Simulation summary

Calculations on Ti2V2Si3Pd (space group Pmmm) with PET-OMat-S (machine-learned potential) yield a B_0 of 156 GPa. When Al2O3 (R-3c) is measured, the volume is 8.50 Å³/atom (diffraction). Calculations on Al2O3 (space group R3m) with PBEsol yield a cell volume per atom of 9.1 Å^3/atom. With PBEsol, we obtain for LuAlTa2Se8 (space group Cm) (on the lattice of LuScTa2Se8) a calculated min. direct gap of 0.451 eV. With PBE0@PBE, we obtain for a sheet of GeSb2SeTe3 (+2% uniaxial strain along a shortest lattice vector, other dimensions held) (remark: doubtful) an electron affinity χ of 4.95 eV. With mBJ, we obtain for Sc2AsPO8 (space group I-4m2) (-1.5% biaxial strain in the (001) plane) an effective mass of electrons of 0.89 m_0. Calculations on LaAlPAs (space group P3m1) with PBEsol (remark: without LO-TO splitting) yield a highest Γ-point phonon frequency of 330 1/cm. With PBE+D3(BJ), we obtain for AgCl (space group P6_3mc) (remark: doubtful: it includes the strain energy of another functional's geometry) an energy relative to the rock-salt phase of 52.57 meV per atom. Calculations on Ag2CuHgAs2S6 (space group P1) with PET-OMat-S (machine-learned potential) yield a B_0 of 32 GPa. Calculations on TiAl (space group I4_1/amd) with PBE yield a mean density of states in a window of roughly ±0.2 eV centred on E_F of 0.556 states/eV per atom, an average Fermi velocity of 3.049 10⁵ m/s, a free-carrier plasma energy averaged over all directions of 2.731 eV, an intraband plasma frequency ω_p (E ∥ ab) of 2.584 eV, a c-axis unscreened plasma energy of 3.003 eV and a ρ_0λ averaged over transport directions of 23.18 10⁻¹⁶ Ω m². Calculations on Rb3PtMnO4 (space group Cmcm) with PBE+U yield a net spin moment of 0.00 Bohr magnetons per atom. When WO3 (P21/c) is measured, the volume is 13.22 Å³/atom (diffraction). Calculations on ReO3-type WO3 with PET-MAD-S 1.6 (machine-learned potential) yield a cell volume per atom of 13.7 Å^3/atom. With PBEsol, we obtain for Ga2AlN2Sb (space group P3m1) a mean density of states in a window of roughly ±0.2 eV centred on E_F of 0.231 states/eV per atom. With PBE+D3(BJ), we obtain for ordered WS1.5Te0.5 (space group P3m1) (-3.6% [1-100] uniaxial strain, lateral dimensions fixed) a calculated min. direct gap of 1.182 eV. With LDA, we obtain for In3TeSeS (space group Cm) (under 4.5 GPa pressure) (remark: doubtful: the gap is so narrow that the bands may be inverted) a harmonic average of the effective mass of holes over crystal directions of 0.239 m_0. Calculations on Ba2BiTaO6 (space group P4/mmm) (under 2.5 GPa pressure) with r2SCAN yield a relative volume variation of -1.767 %. With PBE, we obtain for Li4GeCS6 (space group Cm) (remark: doubtful) an effective mass of electrons of 0.72 m_0. Calculations on Ga5BAs6 (space group P3m1) (-3% biaxial strain parallel to (10-10)) with SevenNet-l3i5 (machine-learned potential) yield a cell volume per atom of 21.4 Å^3/atom. With PBE+U, we obtain for Cs2Cr2P2O7 (space group Imm2) a cell volume per atom of 20.6 Å^3/atom. Calculations on Ti4PtSi3 (space group Pm) with MS2 yield a mean density of states in a window of roughly ±0.2 eV centred on E_F of 0.732 states/eV per atom. Calculations on cubic CsSnBr3 (+1% biaxial strain parallel to (110)) with r2SCAN yield a harmonic average of the effective mass of holes over crystal directions of 0.070 m_0, a total energy per atom referenced to zero strain of 0.764 meV per atom and an average in-plane normal stress (+ tensile, − compressive) of 0.347 GPa. With PET-MAD-S 1.6+D3(BJ) (machine-learned potential), we obtain for TiSiC2 (space group P63mc) a cell volume per atom of 11.6 Å^3/atom. Calculations on InB3P4 (space group P-43m) (uniaxial [111] strain of +1.6%) with GFN1-xTB (tight binding) yield a calculated E_gap of 0.00 eV. With r2SCAN, we obtain for chalcopyrite AgGaSe2 (space group I-42d) a lowest optical phonon frequency at Γ (imaginary shown as negative) of 24.79 1/cm. With PBEsol, we obtain for Fe2Co3Pt (space group Cmmm) (-0.8% biaxial strain parallel to (100)) a cell volume per atom of 11.5 Å^3/atom.